Simulation summary

[HSE06] RuCoFeGe (space group No. 156), P3m1 order with 67% unlike pairs (remark: doubtful: it includes the strain energy of another functional's geometry): energy relative to the P3m1 order with 33% unlike pairs = -4.456 meV/atom
[PBEsol] TmCuGe (space group P63mc), +1.2% uniaxial strain along [11-20]: volume = 18.3 Å³/atom
[PET-OMAD-S (machine-learned potential)] Hg2PbSe2Te (space group No. 71): lowest optical phonon at the zone centre (negative if imaginary) = -54.70 cm⁻¹
[LDA] FeNi2B (space group Pnma): net moment = 0.66 μB/atom
[r2SCAN] Os2PO5 (space group No. 141), -3% uniaxial strain along [001], other dimensions held: mean distance to the nearest neighbour = 1.725 Å, shortest distance from P to its first shell of neighbours = 1.524 Å, longest distance from P to its first shell of neighbours = 1.524 Å
[HSE06+D3] CSe2 (space group No. 64), at 0.5 GPa: volume = 29.8 Å³/atom
[LDA] SrO2 (space group No. 139), at 6 GPa: volume = 12.4 Å³/atom; vs experimental value: SrO2 (I4/mmm) at ambient pressure: volume = 13.76 Å³/atom (diffraction)
[r2SCAN] SrMoS4 (space group I41/amd): hole mass (harmonic mean over directions) = 2.088 m_e
[PBEsol] CuPt6Cr (space group No. 123), P4/mmm order with 33% unlike pairs: density = 18.78 g/cm³, mean distance to the nearest neighbour = 2.707 Å
[r2SCAN+D3(BJ)] CI3F (space group No. 62), on the lattice of CBr3F: mean distance to the nearest neighbour = 1.828 Å, mean distance from the I site to its first shell of neighbours = 2.144 Å
[PBEsol] AlInSc2N4 (space group No. 99): lowest optical phonon at the zone centre (negative if imaginary) = -102.2 cm⁻¹
[PBEsol+SOC] ordered InAs0.5P0.5 (space group No. 123): density of states within about 0.2 eV of the Fermi level = 0.584 states/eV per atom